Simulation summary

We ran DFT (PBEsol) on ordered Sn0.25Ge0.75O2 (space group C2/m) (under uniaxial strain of +1% in the [001] direction, other dimensions fixed) and found that its electron effective mass is 0.22 m_e.
We ran PBE+D3(BJ) on TiVI6 (space group P-31m) (under uniaxial strain of +0.5% in the [0001] direction) and found that its magnetic moment per atom is 0.3 μ_B/atom.
We ran DFT (PBEsol) on potassium metaarsenite (space group Pbcm) ((100) plane strained biaxially by +2%, remaining dimensions unchanged) and found that its mean nearest-neighbour distance is 1.995 Å, its shortest As–neighbor distance in the first coordination shell is 1.712 Å and its longest As–X distance (X = first-shell neighbor) is 1.873 Å.
We ran PBE+D4 on zabuyelite (Li2CO3) (space group C2/c) (-2.25% biaxial strain in the (100) plane, other dimensions held) and found that its electron effective mass is 2.05 m_e.
We ran DFT (PBE) on a sheet of Sn3V2O8 (+1.2% biaxial strain in its plane) and found that its electron affinity is 3.5 eV.
When SiSn (space group P-3m1) is calculated with PET-MAD-S 1.6 (machine-learned potential) (remark: without LO-TO splitting), the top zone-centre optical mode is 410 cm⁻¹.
We ran DFT (PBE) on chalcopyrite lithium selenoindate (space group I-42d) and found that its density is 4.293 g/cm^3, its mean nearest-neighbour distance is 2.586 Å, its a-axis lattice constant is 6.040 Å, its unit-cell parameter c is 11.86 Å and its ⟨d⟩ from the Li site to its 4 NNs is 2.572 Å. Measurements on LiInSe2 (I-42d) find a = 5.807, c = 11.81 Å (powder). Measurements on LiInSe2 (orthorhombic, Pna21) find a density of 4.47 g/cm³.
When TiV3Co4Si4 (space group Pm) is calculated with revTPSS (remark: doubtful: it includes the strain energy of another functional's geometry), the formation energy from the elements is -0.7 eV per atom.
When a sheet of BiInS3 is calculated with DFT (PBEsol), the VBM depth below vacuum is 6.4 eV.
When TiZrCN (space group R3m) is calculated with DFT (PBEsol), the formation energy from the elements is -1.4 eV per atom.
When Ge2ZrTiO6 (space group R3m) (+1.2% uniaxial strain along [0001]) is calculated with SevenNet-0 (machine-learned potential), the V/N is 14 A^3/atom.
We ran PBE+D3(BJ) on WMoS2Se2 (space group P3m1) (+2% biaxial strain in the (0001) plane) and found that its a-axis lattice constant is 3.279 Å, its unit-cell parameter c is 12.35 Å, its density is 7.248 g/cm^3, its mean nearest-neighbour distance is 2.462 Å, its shortest W–neighbor distance in the first coordination shell is 2.427 Å and its longest W–X distance (X = first-shell neighbor) is 2.543 Å.